Computed values

titanium cobalt beryllium silicide (Ti3Co4Be7Si) in R-3m, (01-18) surface by DFT (r2SCAN) → E_vac − E_F 4.2 eV
zeta-vanadium pentoxide by r2SCAN+rVV10 → formation energy -2.5 eV per atom [expt.: V2O5 (Pmmn): formation enthalpy = -1550 kJ/mol (298 K, Kubaschewski thermochemical tables)]